rock-salt TiN (space group Fm-3m), +1.5% biaxial strain in the (001) plane, other dimensions held / MEAM (force field) (remark: without LO-TO splitting) / highest zone-center phonon 495 cm-1
Cd4P6ICl (space group C2) / PBE / electron effective mass 0.32 m_e
WSSe (space group R3m), +1.5% biaxial strain in the (0001) plane, other dimensions held / GFN1-xTB (tight binding) (remark: without LO-TO splitting) / highest zone-center phonon 411 cm-1 [measured: WSSe (Janus 2H-type monolayer, P3m1): highest zone-centre phonon 423 cm⁻¹ (monolayer, 10 K, Raman)]
scandium hafnium zirconium nitride Sc2Hf5ZrN2 (space group Amm2, no. 38), -0.75% biaxial strain in the (100) plane / PBE / volume 18.5 Å³/atom
PbSb2Te4 (space group R-3m), +4.5% biaxial strain in the (0001) plane / PBEsol0 / calculated smallest direct gap 0.738 eV
lanthanum nickel silicide LaNi2Si2 (space group I4/mmm, no. 139) / PBEsol / density of states within about 0.2 eV of the Fermi level 0.762 states/eV per atom / Drude plasma energy (mean over directions) 4.622 eV / Drude plasma energy (in the basal plane) 4.250 eV / Drude plasma energy (along c) 5.289 eV / resistivity times mean free path, ρλ (mean over directions) 11.06 10⁻¹⁶ Ω m² / resistivity times mean free path, ρλ (in the basal plane) 12.06 10⁻¹⁶ Ω m²
L12 AuCu3, +1.5% shear strain between [110] and [001] / PBEsol / density of states within about 0.2 eV of the Fermi level 0.282 states/eV per atom / mean Fermi velocity 8.333 10⁵ m/s / energy relative to the unstrained cell 0.653 meV/atom / shear stress 1.154 GPa
InGa3As4 (space group P3m1) / PET-OMat-S (machine-learned potential) / volume 25.3 Å³/atom
sodium magnesium antimonide NaMgSb (space group P4/nmm, no. 129) / AM05 / calculated smallest direct gap 1.137 eV
scheelite-type CaMoO4 / HSE06@PBE / calculated smallest direct gap 5.264 eV [measured: band gap 4.76 eV (single crystal, optical absorption edge)]
YSi2TaO8 (space group I-4m2) / mBJ / hole mass (harmonic mean over directions) 3.193 m_e
FeCoPtNi (space group Pmm2), -0.8% uniaxial strain along [010] / r²SCAN / density of states within about 0.2 eV of the Fermi level 0.824 states/eV per atom / mean Fermi velocity 3.185 10⁵ m/s / spin polarisation near the Fermi level -64.96 % / largest spin moment on one atom 3.025 μB